potassium rubidium aluminum silicide (KRbAl₂Si₂) (space group No. 99) | DFT-PBEsol | volume: 25.5 Å³/atom
full-Heusler TaFe2Al (space group Fm-3m) | LC-ωPBE | volume: 12.2 Å³/atom
WMo3 (space group Immm) | DFT (r2SCAN) | volume: 15.7 Å³/atom
SrCu2SiS3Se (space group P1) | DFT (r2SCAN) | volume: 21.3 Å³/atom
Ta₃ZrSi₄Te₄ (space group No. 107) | SCAN+rVV10 | volume: 21.3 Å³/atom
Be2CdZn2S5 (space group R3m), +1% biaxial strain in the (11-20) plane | MACE-MPA-0 (machine-learned potential) | volume: 19.1 Å³/atom
CaCd7O8 (space group P3m1) | vdW-DF2 | volume: 18.1 Å³/atom
Ga₆As₅Sb (space group No. 115) | DFT (LDA) | volume: 23.3 Å³/atom
intermetallic ScFe (space group No. 221) | DFT (LDA) (remark: doubtful) | volume: 14.0 Å³/atom
Cu7Si (space group Fm-3m) | DFT-PBEsol | volume: 11.4 Å³/atom
rubidium thallium lead chloride (RbTlPb₂Cl₆) (space group No. 146) | AM05 | volume: 34.2 Å³/atom
Zn₂Cd₂STe₂Se (space group No. 6) | PET-OMAD-S (machine-learned potential) | volume: 27.1 Å³/atom
Ni₂STe (space group No. 115) | r2SCAN-L | volume: 18.8 Å³/atom
SnGe8Pb3 (space group Pmm2) | PET-MAD-S 1.6 (machine-learned potential) | volume: 28.5 Å³/atom
Hf₃GeO₈ (space group No. 121) | DFT (r2SCAN) | volume: 10.8 Å³/atom
Cd₅Se₄Te (space group No. 160) | PET-OMAD-S (machine-learned potential) | volume: 29.3 Å³/atom
Hf2Pd (space group I4/mmm) | r2SCAN-L | volume: 19.4 Å³/atom [experiment: volume = 19.48 Å³/atom (diffraction)]
Hg₅SeTe₄ (space group No. 82) | Stillinger-Weber (force field) | volume: 32.5 Å³/atom
L21 AlAu₂Sc | DFT (LDA) | volume: 16.8 Å³/atom
intermetallic La₂ZnIn (space group No. 25) | DFT (r2SCAN) | volume: 28.1 Å³/atom
B20 manganese monosilicide (space group No. 198) | HISS (remark: doubtful) | volume: 13.6 Å³/atom [experiment: volume = 11.84 Å³/atom (diffraction)]
W3Te4 (space group P63/m) | hybrid DFT (HSE06) | volume: 23.8 Å³/atom
Zn₄CdSeTe₄ (space group No. 160) | DFT (r2SCAN) | volume: 28.6 Å³/atom
intermetallic NbInSn (space group No. 63) | PET-OMAD-S (machine-learned potential) | volume: 20.3 Å³/atom
sodium tantalum selenide (NaTaSe₂) (space group No. 187) | SCAN+rVV10 | volume: 19.9 Å³/atom
BaHfBi2 (space group R-3m) | hybrid DFT (HSE06) | volume: 34.1 Å³/atom
NbRu3Si4 (space group R3) | SevenNet-l3i5 (machine-learned potential) | volume: 14.1 Å³/atom
SrRuRhP2 (space group I-4m2) | LAK | volume: 19.2 Å³/atom
wurtzite mercury selenide | DFT (r2SCAN) | volume: 29.6 Å³/atom [experiment: HgSe (F-43m): volume = 28.15 Å³/atom (diffraction)]
intermetallic Mn₆Mo₂W (space group No. 69) | GAM (remark: doubtful) | volume: 14.5 Å³/atom
B31 nickel monosilicide, uniaxial strain ε = +1.5% along [010] | SOGGA | volume: 11.7 Å³/atom [experiment: unstrained NiSi (Pnma): volume = 12.10 Å³/atom (diffraction)]
CrNbWN3 (space group P3m1) | TM (remark: not the ground state; doubtful) | volume: 9.8 Å³/atom